Simulation summary

Task: estimate the DFT (PBE) result for Hg2NCl [R3m] (at 2 GPa).
Answer: lattice constant a 3.865 Å, lattice constant c 21.24 Å, density 8.168 g/cm³, mean distance to the nearest neighbour 2.317 Å and mean distance from the Cl site to its 4 nearest neighbours 2.819 Å

Q: What does HSE06@PBE give for rhombohedral GeSi5N8 [No. 166]?
A: The calculated band gap is 3.75 eV.

Task: estimate the DFT (PBE) result for orthorhombic TaW6 [No. 69].
Answer: lattice constant a 3.196 Å, lattice constant b 4.531 Å, lattice constant c 31.63 Å, density 18.62 g/cm³, mean distance to the nearest neighbour 2.748 Å and shortest distance from Ta to its first shell of neighbours 2.772 Å

Experimentally, TiO2 (anatase, I41/amd) has a smallest direct gap of 3.98 eV (experiment quoted from earlier work).
Task: estimate the HSEsol result for bronze-phase TiO2.
Answer: calculated smallest direct gap 4.473 eV

Q: What does RPBE give for Mn2PtNi [Pmmm] (remark: doubtful)?
A: The volume is 12.4 Å³/atom.

Task: estimate the PBE+U result for orthorhombic GdY3V4O16 [No. 21].
Answer: magnetic moment 0.29 μB/atom

Measurements on PdS2 (Pbca) find a = 5.46, b = 5.541, c = 7.531 Å (diffraction, on the paper's own axes). Measurements on unstrained PdS2 (Pbca) find a density of 4.75 g/cm³.
Q: What does PBE+D3(BJ) give for orthorhombic PdS2 [No. 61] (ε_[001] = -3%, uniaxial)?
A: The lattice constant a is 5.552 Å, the lattice constant b is 5.608 Å, the lattice constant c is 6.867 Å, the density is 5.298 g/cm³ and the longest distance from S to its first shell of neighbours is 2.354 Å.

Measurements on unstrained CuP2BiSe6 (P-31c) find a volume of 24.57 Å³/atom (293 K, diffraction).
Task: estimate the PBE+D3(BJ) result for trigonal CuP2BiSe6 [No. 163] (ε_[11-20] = -1.5%, uniaxial).
Answer: volume 23.7 Å³/atom

Q: What does r2SCAN meta-GGA give for Na2GeO3 [Cmc21]?
A: The calculated band gap is 3.75 eV.

Q: What does DFT (PBEsol) give for rhombohedral SrCaPt3O8 [No. 160] (ε_[11-20] = -2.4%, uniaxial) (remark: doubtful)?
A: The electron effective mass is 1.44 m_e.

Task: estimate the SevenNet-0 (machine-learned potential) result for orthorhombic NaLaSn2O6 [No. 44].
Answer: shear modulus (Hill average) 53.54 GPa, Young's modulus (Hill average) 141.8 GPa, Poisson's ratio (Hill average) 0.324, longitudinal speed of sound in a polycrystal 5.767 km/s, transverse speed of sound in a polycrystal 2.944 km/s and elastic Debye temperature 414.3 K

Q: What does DFT (PBEsol) give for CaVCrO4 [Imma]?
A: The volume is 11.6 Å³/atom.

Q: What does PET-OMat-S (machine-learned potential) give for orthorhombic Au4Ga7Al [No. 38]?
A: The bulk modulus is 74 GPa.

Q: What does DFT (PBE) give for tetragonal InCu [No. 123]?
A: The volume is 17.7 Å³/atom.

Q: What does DFT (PBEsol) give for orthorhombic NbWO4 [No. 65]?
A: The lowest optical phonon at the zone centre (negative if imaginary) is 127.5 cm⁻¹.

Q: What does r2SCAN meta-GGA give for fluorite-type PtSn2?
A: The density of states within about 0.2 eV of the Fermi level is 0.317 states/eV per atom and the mean Fermi velocity is 9.339 10⁵ m/s.